First-principles data

| Crystal | Symmetry | Case | experiment | Functional | Remark | Result |
|---|---|---|---|---|---|---|
| Sc5Ru4Ga | #123 | substitutional Zn impurity at the Ga site (ZnGa), 1 in 4 | - | PBEsol | - | density of states within about 0.4 eV of the Fermi level 0.708 states/eV per atom |
| La2ZrTiSi2 | #115 | - | - | PBEsol | - | density of states within about 0.4 eV of the Fermi level 1.185 states/eV per atom; energy of mixing from LaZrSi and LaTiSi in the P4/nmm structure 6.186 meV/atom |
| Na2Li2IrO4 | #12 | neutral missing O atom (VO) (3-fold site), 27-atom cell, from the pure elements | - | r²SCAN+rVV10 | doubtful: it includes the strain energy of another functional's geometry | formation energy 3.80 eV |
| BaSrPdAg | #5 | - | - | r²SCAN | - | elastic Debye temperature 171.5 K |
| K8Na3LiP4 | #44 | - | - | r²SCAN | - | volume 29.6 Å³ per atom |
| InSn (110) | #141 | 8.6 Å film | bulk InSn (phase not stated): band gap = 0 eV (a metal, no gap) | r²SCAN | - | calculated band gap 0.00 eV |
| purple plague (AuAl2) | - | substitutional Sn impurity at the Au site (SnAu), 5% Sn | - | OFR2 | - | density of states within about 0.4 eV of the Fermi level 0.284 states/eV per atom |
| RuAgCu2 | #156 | - | - | r²SCAN | doubtful | bulk modulus 163 GPa |
| strontium nitride fluoride (001) | #227 | 5.3 Å film | - | r²SCAN | - | electron affinity 1.47 eV |
| Ti6NbMoC4 | #160 | substitutional Hf impurity at the Ti site (HfTi) (site 1 of 2), 1 in 12 | - | HSE03 | - | density of states within about 0.4 eV of the Fermi level 0.554 states/eV per atom |
| La6InSn2 (10-10) | #189 | 7.5 Å film | - | r²SCAN | - | density of states within about 0.2 eV of the Fermi level 1.439 states/eV per atom |
| Mg4IrCu2 | - | (0001) film, about 14 Å thick (on the ordered crystal's own axes), with Cd for the outermost Mg | - | r²SCAN | - | work function 4.00 eV |
| CdI2-type tin(IV) selenide | - | substitutional Ir impurity at the Sn site (IrSn), 1 in 9 | - | r²SCAN+D3(BJ) | - | substitution energy 0.21 eV |
| Ca3Pt2Ga9 | C2/m | neutral Ca vacancy (12-fold site), 28-atom cell, from the pure elements | - | r²SCAN | - | formation energy 2.28 eV |
| MgHfN2 (10-10) | #166 | 3.7 Å film | - | HSE03 | - | calculated band gap 1.16 eV |
| Ba4AsBr5 | #71 | - | - | PBEsol | - | lowest optical phonon at the zone centre (negative if imaginary) 24.52 cm⁻¹ |
| Ga5N4As | R3m | neutral O interstitial, 30-atom cell, from the pure elements | - | LDA | doubtful: it includes the strain energy of another functional's geometry | formation energy -1.97 eV |
| YNi2Ga | #194 | - | - | HSE06 | - | density of states within about 0.4 eV of the Fermi level 0.444 states/eV per atom |
| Rb2NaScBr6 | #87 | neutral H interstitial (H(i)), 30-atom cell, from the pure elements | - | r²SCAN+rVV10 | doubtful: it includes the strain energy of another functional's geometry | formation energy 2.24 eV |
| Cd4ZnS5 | #82 | substitutional N impurity at the S site (NS) (next to 4 Cd), 6.67% N | - | HSE06 | doubtful | net spin moment of the cell 0.251 μB; largest spin moment on one atom 0.109 μB |
| NiAgSe3 | #12 | - | - | HSE06 | doubtful: it includes the strain energy of another functional's geometry | formation energy -0.16 eV per atom |
| Y6ScAlN8 | P2/m | neutral Sc-on-Y antisite (site 4 of 4), 32-atom cell, from the pure elements | - | HSE06 | doubtful: it includes the strain energy of another functional's geometry | formation energy -0.18 eV |
| AuCu2Sn4 | - | (0001) film, about 9 Å thick (on the ordered crystal's own axes) | - | HSE06 | - | density of states within about 0.2 eV of the Fermi level 0.375 states/eV per atom |
| niobium-germanium | #63 | - | Nb3Ge (Pm-3n): volume = 17.25 Å³/atom (diffraction) | PBEsol | - | volume 16.7 Å³ per atom |
| Ti3InO | #63 | neutral missing Ti atom (VTi) (14-fold site), 30-atom cell | - | optB88-vdW | - | density of states within about 0.4 eV of the Fermi level 0.754 states/eV per atom |
| LaNiRhSn2 (100) | #129 | 4.4 Å film | - | r²SCAN | doubtful | density of states within about 0.2 eV of the Fermi level 0.842 states/eV per atom |
| ScFeAl2 (110) | #123 | 8.3 Å film | - | r²SCAN+rVV10 | - | work function 3.80 eV |
| scandium oxyfluoride | #92 | substitutional S impurity at the O site (SO), 1 in 16 | - | HSE06 | - | calculated widest gap near the Fermi level 4.639 eV; calculated gap between filled and empty levels 4.639 eV |
| Ti8AlSb2 | #12 | - | - | HISS | - | density of states within about 0.4 eV of the Fermi level 0.660 states/eV per atom |
| MgCd3Te4 | #215 | - | - | PBEsol+D3(BJ) | - | volume 33.3 Å³ per atom |
| Sr2PtAl | #160 | - | - | MACE-MPA-0 (machine-learned potential) | - | bulk modulus 24 GPa |
| Sc4Al3N7 | #8 | neutral missing Al atom (VAl) (site 3 of 3), 42-atom cell, from the pure elements | - | PET-OMat-S (machine-learned potential) | - | formation energy 7.02 eV |